Computed values

1. rhombohedral Ti3Mo2Si2C7 (R3m, no. 160), biaxially strained by -2.25% in the (0001) plane: DFT (PBEsol) calculated band gap 0.00 eV
2. cubic NbIr3 (Pm-3m, no. 221), +1% [110] uniaxial strain: DFT (PBEsol) volume 14.7 Å³ per atom [experiment: unstrained NbIr3 (Pm-3m): volume = 14.72 Å³/atom (diffraction)]